Formula & Space group & Case & Method & Remark & Theoretical bandgap [eV] & measured \\
\hline
Pb$_{3}$ZrTiRuO$_{9}$ & Amm2 & (100)-plane biaxial strain: +1.2% & HSE06 & - & 0.00 & - \\
Zn$_{7}$HgSe$_{7}$Te & P3m1 & uniaxial ε_[0001] = +2%, ε$_{⊥}$ = 0 & HSE06 & - & 0.95 & - \\
PdHgIn4 & P4/mmm & - & LDA+SOC & - & 0.00 & - \\
Ti$_{4}$Ru$_{5}$Al & P4/mmm & uniaxial ε_[100] = +2.4%, ε$_{⊥}$ = 0 & PBEsol & - & 0.00 & - \\
Sc$_{2}$GeTe & P3m1 & P3m1 ordered phase, 38% dissimilar pairs & HSE06 & - & 0.00 & - \\
Mg$_{2}$Sc$_{6}$O & Fm$\bar{3}$m & under 3 GPa pressure & PBEsol & - & 0.00 & - \\
Fe5MnSi2 & P-4m2 & - & PBEsol+DMFT & - & 0.00 & - \\
FrNa$_{2}$LiCu$_{2}$P$_{2}$ & C2/m & under 1 GPa pressure & B3PW91 & - & 1.66 & - \\
Ti$_{4}$Mn$_{3}$Fe & P4/mmm & (100)-plane biaxial strain: +1% & PBEsol & - & 0.00 & - \\
In$_{2}$AlAs$_{3}$ & Cm & - & PBEsol & - & 0.30 & - \\
Y$_{2}$ZnPtO$_{6}$ & C2/m & - & LDA & - & 1.82 & - \\
Mg2PbH6 & P-31m & - & HSE06 & - & 1.42 & - \\
ZrFe$_{2}$Sb & P6$_{3}$/mmc & - & AM05 & not the ground state & 0.00 & - \\
SrAu2P2 & I4/mmm & - & r2SCAN & - & 0.00 & - \\
C$_{2}$HgN$_{2}$ & I$\bar{4}$2d & shear strain of +3% between the [110] and [001] directions & optB88-vdW & - & 4.83 & - \\
AgBi3S5 & C2/m & +3% biaxial strain in the (100) plane, other dimensions held & HSE06 & - & 1.07 & unstrained AgBi3S5 (C2/m): band gap 0.6 eV (polycrystal, 295 K, diffuse reflectance absorption edge) \\
A15 Nb3Si & Pm-3n & +2.4% biaxial strain in the (111) plane, other dimensions held & PBEsol & - & 0.00 & unstrained Nb3Si (Pm-3n): band gap 0 eV (a metal, no gap) \\
Sn4TeS7 & P3m1 & - & HISS & - & 1.69 & - \\
Ir$_{7}$Pb & Fm$\bar{3}$m & - & HSE06 & - & 0.00 & - \\
cubic antiperovskite Ca$_{3}$SnO & - & (110)-plane biaxial strain: +0.75% & LDA (VWN) & - & 0.00 & - \\
CsIBr6 & P-1 & - & RS-DDH & - & 3.28 & - \\
Au1 Mn3 N1 & No. 115 & +3% biaxial strain in the (110) plane & HSE06 & - & 0.00 & - \\
Ba$_{2}$SeH$_{2}$ & I4/mmm & -1.6% [100] uniaxial strain & WC & - & 1.84 & - \\
Ba$_{3}$Sr$_{2}$CaPd$_{3}$Ag$_{3}$ & C2 & (100)-plane biaxial strain: -2% & r2SCAN & - & 0.00 & - \\